DFT results

Q: What does DFT (PBEsol) give for CsAu (Pm-3m) (-1.2% biaxial strain in the (110) plane)?
A: The ν_VRH is 0.281, the longitudinal sound speed in the polycrystalline material is 1.894 km/s, the polycrystalline shear wave velocity is 1.045 km/s and the Debye temperature ΘD from the average sound velocity is 105.9 K.
Experimentally, unstrained CsAu (CsCl type, Pm-3m) has a Debye temperature of 72 K (4.2 K, from recoil-free fraction relative to metallic Au, at 1 bar, 197Au Mössbauer spectroscopy).

Task: estimate the DFT (r2SCAN) result for hexagonal TiMoN2 (P-6m2).
Answer: E_f -1.17 eV/atom

Task: estimate the PET-OMAD-S (machine-learned potential) result for monoclinic Cd4Te3S (Cm).
Answer: incompressibility 43 GPa

Q: What does r2SCAN+rVV10 give for PtCu3 (Pm-3m) (at 4.5 GPa) (remark: doubtful)?
A: The DOS near EF (about ±0.2 eV) is 0.424 states/eV per atom and the ⟨vF⟩ is 5.588 10⁵ m/s.

Q: What does DFT (r2SCAN) give for chalcopyrite GaAlAs2 (I-42d)?
A: The Hill-averaged shear modulus GH is 45.81 GPa, the E_Hill is 114.3 GPa, the C11 is 117.7 GPa, the C12 is 54.16 GPa and the C13 is 54.20 GPa.

Q: What does DFT (LDA) give for tetragonal NaZnAs (P4/nmm) (constrained to the NaZnSb lattice) (remark: doubtful: the gap is so narrow that the bands may be crossed or inverted)?
A: The calculated Eg is 0.05 eV.

Q: What does RPBE give for rock-salt potassium iodide (external pressure of 4 GPa)?
A: The volume is 39.2 Å³ per atom.
When KI (Fm-3m) at ambient pressure is measured, the volume is 44.09 Å³/atom (diffraction).

Q: What does PBEsol+D3 give for rhombohedral zinc germanium nitride (ZnGeN2) (R-3m) (ε_biax = -1.2% in the (0001) plane)?
A: The calculated Eg is 0.92 eV.
Experiment gives ZnGeN2 (Pna21) a band gap of 3.4 eV (vapor-liquid-solid grown, photoluminescence).